{"formula": "monoclinic BiTaO4", "sg": "P2/c, no. 13", "xc": "hybrid DFT (HSE06)", "remark": "doubtful: it includes the strain energy of another functional's geometry", "heat of formation [eV atom⁻¹]": -2.27}
{"formula": "rhombohedral IrRhNi2Al4", "sg": "R-3m, no. 166", "xc": "rSCAN", "remark": "doubtful: it includes the strain energy of another functional's geometry", "heat of formation [eV atom⁻¹]": -0.86}
{"formula": "rhombohedral SnSe2", "sg": "R-3m, no. 166", "experimental value": "SnSe2 (P-3m1): formation enthalpy -120 kJ/mol, or -0.43 eV/atom (298 K, thermochemical tables)", "xc": "r2SCAN+D3(BJ)", "heat of formation [eV atom⁻¹]": -0.44}
{"formula": "tetragonal Ti12Cu3Ni", "sg": "I4/mmm, no. 139", "xc": "r2SCAN+rVV10", "heat of formation [eV atom⁻¹]": -0.09}
{"formula": "trigonal GeSn11", "sg": "P31m, no. 157", "xc": "DFT (LDA)", "remark": "doubtful: it includes the strain energy of another functional's geometry", "heat of formation [eV atom⁻¹]": 0.03}
{"formula": "WCo7", "sg": "I4/mmm", "xc": "PET-OMat-S (machine-learned potential)", "heat of formation [eV atom⁻¹]": 0.02}
{"formula": "tetragonal HfTiGa4Al6", "sg": "I-42m, no. 121", "xc": "rev-vdW-DF2", "remark": "doubtful: it includes the strain energy of another functional's geometry", "heat of formation [eV atom⁻¹]": -0.23}
{"formula": "orthorhombic WMoRuNi", "sg": "Pmm2, no. 25", "xc": "DFT (r2SCAN)", "heat of formation [eV atom⁻¹]": 0.09}
{"formula": "V4WRu", "sg": "P4/mmm", "xc": "MS0", "remark": "doubtful: it includes the strain energy of another functional's geometry", "heat of formation [eV atom⁻¹]": -0.29}
{"formula": "cubic TaW2Cu", "sg": "Fm-3m, no. 225", "xc": "hybrid DFT (HSE06)", "remark": "doubtful: it includes the strain energy of another functional's geometry", "heat of formation [eV atom⁻¹]": 0.57}
{"formula": "cubic PtSbSe", "sg": "P2_13, no. 198", "xc": "MS-PBEl", "heat of formation [eV atom⁻¹]": -0.41}
{"formula": "Li3Sc3Pd2PtSi3", "sg": "Imm2", "xc": "PET-OMAD-S (machine-learned potential)", "heat of formation [eV atom⁻¹]": -0.83}
{"formula": "CsSn4Bi3", "sg": "P4/mmm", "xc": "PET-OMat-S (machine-learned potential)", "heat of formation [eV atom⁻¹]": -0.05}
{"formula": "trigonal Au4Ga3Pb3", "sg": "P3m1, no. 156", "xc": "WC", "remark": "doubtful: it includes the strain energy of another functional's geometry", "heat of formation [eV atom⁻¹]": -0.14}
{"formula": "triclinic Cd2Si2PAs3", "sg": "P1, no. 1", "case": "P1 order with 58% unlike pairs", "xc": "hybrid DFT (HSE06)", "remark": "doubtful: it includes the strain energy of another functional's geometry", "heat of formation [eV atom⁻¹]": -0.10}
{"formula": "trigonal CaMgCd2Al2", "sg": "P-3m1, no. 164", "xc": "DFT (r2SCAN)", "heat of formation [eV atom⁻¹]": -0.15}
{"formula": "NaRhF6", "sg": "R-3", "xc": "DFT (r2SCAN)", "heat of formation [eV atom⁻¹]": -2.00}
{"formula": "Hg6S2SeTe3", "sg": "P3m1", "xc": "SevenNet-l3i5 (machine-learned potential)", "heat of formation [eV atom⁻¹]": -0.13}
{"formula": "trigonal In3AlP2As2", "sg": "P3m1, no. 156", "xc": "LAK", "heat of formation [eV atom⁻¹]": -0.46}
{"formula": "MgAg2SnTe3Se", "sg": "Amm2", "case": "Cm order with 42% unlike pairs", "xc": "DFT (r2SCAN)", "heat of formation [eV atom⁻¹]": -0.42}
{"formula": "orthorhombic WIr5", "sg": "Amm2, no. 38", "xc": "vdW-DF3-opt2", "remark": "doubtful: it includes the strain energy of another functional's geometry", "heat of formation [eV atom⁻¹]": -0.16}
{"formula": "rhombohedral LaInS2", "sg": "R-3m, no. 166", "xc": "DFT (PBEsol)", "heat of formation [eV atom⁻¹]": -1.41}
{"formula": "Fe2Co3Sn", "sg": "P-3m1", "xc": "DFT (r2SCAN)", "remark": "doubtful: it includes the strain energy of another functional's geometry", "heat of formation [eV atom⁻¹]": -0.10}
{"formula": "BaNa6As", "sg": "R-3m", "xc": "DFT (r2SCAN)", "heat of formation [eV atom⁻¹]": -0.16}